## Sc₃ReO (space group C2/m)
the bands' velocities (r2SCAN, with PBEsol's spin-orbit correction) results
bare plasma frequency from the r2SCAN functional, after any correction for spin-orbit effects: 2.43 eV

## Y2Si2O7 (space group P21/m)
Boltzmann equation in r2SCAN results
ratio of coherence conductivity κc to total lattice thermal conductivity κL at 300 K (BTE with the r2SCAN functional): 4.65 %
κL anisotropy (max/min) at 300 K from the r²SCAN phonon BTE: 1.15
lowest directional κL at 300 K (r2SCAN, phonon BTE): 6.99 W/m·K
average relative linewidth ⟨Γ/ω⟩ at 300 K from the r2SCAN phonon Boltzmann equation: 1.53 %
isotropic average of the lattice thermal conductivity tensor at 300 K (Boltzmann transport, r2SCAN meta-GGA): 7.43 W/m·K
average lattice thermal conductivity at 300 K for a grain size of 20 nm (r2SCAN): 2.76 W/m·K
experimental value: Y2Si2O7 (C2/m): thermal conductivity = 5.4 W/(m K) (295 K)